First-principles data

Zr6CN5 (C2/m); PBE; density of states within about 0.4 eV of the Fermi level: 0.299 states/eV per atom
NiCoB2 (C2/m), (100) face, t_film = 7.2 Å; MACE-MPA-0 (machine-learned potential); surface energy: 2.27 J/m²
CuI (P3m1), 2D sheet, 3 monolayers; r2SCAN+D3(BJ); mean electron mass: 0.31 electron masses
ordered CdS0.5Se0.5 (P4/mmm); PBE+D3 (remark: doubtful); density of states within about 0.4 eV of the Fermi level: 0.109 states/eV per atom
CdBrI (P3m1), 2D sheet, 1 layer thick; PBE+D3 (remark: doubtful); ionization potential: 6.50 eV
Fe2Co3Cu3 (P4mm); PET-OMat-S (machine-learned potential); shear modulus (Hill average): 64.41 GPa; Young's modulus (Hill average): 168.4 GPa; elastic constant C11: 195.3 GPa; elastic constant C12: 117.4 GPa; elastic constant C13: 128.2 GPa; elastic constant C33: 174.5 GPa
IrTe2 (C2/m); PET-MAD-S 1.6 (machine-learned potential); volume: 24.4 Å³ per atom [experimental value: IrTe2 (C2): volume 23.77 Å³/atom (100 K, diffraction)]
AlIn5N6 (R3), neutral vacancy on the nitrogen sublattice (V_N) (site 4 of 4), 24 atoms/cell; PBE (remark: doubtful); net spin moment of the cell: 0.119 μB; largest spin moment on one atom: 0.028 μB
Zn5Ca (P6/mmm); PBE; density of states within about 0.4 eV of the Fermi level: 0.358 states/eV per atom
AlCrO2Cl2 (Pmm2); rev-vdW-DF2; largest spin moment on one atom: 2.808 μB
BiIn (P4/nmm); PBEsol; volume: 29.1 Å³ per atom [experimental value: volume 29.88 Å³/atom (diffraction)]
Ag, (001) face, t_film = 6.2 Å; PBE; surface energy: 0.84 J/m² [experimental value: Ag (Fm-3m): mean surface energy 1.14 J/m² (crystal-vapour)]